{"compound": "triclinic Ag2HgSnSe3S", "space_group": "P1", "method": "r²SCAN+rVV10", "K0 [GPa]": 38}
{"compound": "tetragonal MnPt2Al4", "space_group": "P4/mmm", "method": "DFT (r2SCAN)", "K0 [GPa]": 150}
{"compound": "orthorhombic Mn10Ge3Si3", "space_group": "Amm2", "method": "DFT (r2SCAN)", "K0 [GPa]": 131}
{"compound": "triclinic Er4Zr3O12", "space_group": "P-1", "method": "DFT (r2SCAN)", "K0 [GPa]": 177}
{"compound": "orthorhombic silver indium sulfide", "method": "r²SCAN+rVV10", "K0 [GPa]": 61, "experimental value": "AgInS2 (chalcopyrite, I-42d): bulk modulus = 54.1 GPa"}
{"compound": "orthorhombic Ca5Ga2N4", "space_group": "Cmce", "method": "DFT (r2SCAN)", "K0 [GPa]": 75}
{"compound": "Ba16Cu15GaO24", "space_group": "Cm", "method": "DFT (r2SCAN)", "K0 [GPa]": 49}
{"compound": "hexagonal Sb2Si3O9", "space_group": "P6_3/m", "method": "r²SCAN+rVV10", "K0 [GPa]": 51}
{"compound": "rhombohedral Sc4Te2Se", "space_group": "R-3m", "method": "DFT-PBEsol", "K0 [GPa]": 69}
{"compound": "In2O(PO4)", "space_group": "P-1", "method": "DFT (r2SCAN)", "K0 [GPa]": 98}
{"compound": "orthorhombic TmRh4Ge2", "space_group": "Pnma", "method": "DFT (r2SCAN)", "K0 [GPa]": 191}
{"compound": "monoclinic Sc4N", "space_group": "C2/c", "method": "DFT (r2SCAN)", "K0 [GPa]": 77}
{"compound": "Ca3CdSe4", "space_group": "P-43m", "method": "r²SCAN+rVV10", "K0 [GPa]": 40}
{"compound": "tetragonal SrGdBi", "space_group": "I4/mmm", "method": "r²SCAN+rVV10", "K0 [GPa]": 40}
{"compound": "tetragonal Ga2AsSe", "space_group": "P4/mmm", "method": "DFT-PBEsol", "K0 [GPa]": 78}
{"compound": "cubic NiIrP", "space_group": "F-43m", "method": "DFT (r2SCAN)", "K0 [GPa]": 251}
{"compound": "trigonal ScPt2In2", "space_group": "P-3m1", "method": "DFT-PBEsol", "K0 [GPa]": 129}
{"compound": "olivine Tm2ZnS4", "method": "DFT (r2SCAN)", "K0 [GPa]": 75}
{"compound": "tetragonal Ti6Ga2C", "space_group": "P4/mmm", "method": "DFT-PBEsol", "K0 [GPa]": 142}
{"compound": "SrNi3Ge2", "space_group": "P63/mmc", "method": "DFT (r2SCAN)", "K0 [GPa]": 101}
{"compound": "AgZnGaTe3", "space_group": "Cm", "method": "r²SCAN+rVV10", "K0 [GPa]": 50}
{"compound": "CuAu-type InGaP2", "method": "DFT (r2SCAN)", "K0 [GPa]": 77}
{"compound": "tetragonal Th2Au2In", "space_group": "P4/mbm", "method": "DFT (r2SCAN)", "K0 [GPa]": 103}
{"compound": "tetragonal Co5Ru11", "space_group": "P4/mmm", "method": "DFT (r2SCAN)", "K0 [GPa]": 275}
{"compound": "cubic germanium telluride", "method": "DFT (r2SCAN)", "K0 [GPa]": 52, "experimental value": "GeTe (R3m): bulk modulus = 36.7 GPa (resonant ultrasound spectroscopy at room temperature)"}
{"compound": "rhombohedral MgMnF6", "space_group": "R-3", "method": "r²SCAN+U", "K0 [GPa]": 32}
{"compound": "Li2BaSnS4", "space_group": "I-42m", "method": "r²SCAN+rVV10", "K0 [GPa]": 42}
{"compound": "orthorhombic CuVO4", "space_group": "Imma", "method": "r²SCAN+U+rVV10", "K0 [GPa]": 106}
{"compound": "tetragonal YNi2Ge3", "space_group": "I4/mmm", "method": "DFT (r2SCAN)", "K0 [GPa]": 122}
{"compound": "tetragonal OsBe15Sn16As32", "space_group": "P-4", "method": "DFT (r2SCAN)", "K0 [GPa]": 68}
{"compound": "LaAgCdP2", "space_group": "P3m1", "method": "DFT (r2SCAN)", "K0 [GPa]": 77}
{"compound": "cubic V6CoGa", "space_group": "Pm-3", "method": "DFT (r2SCAN)", "K0 [GPa]": 204}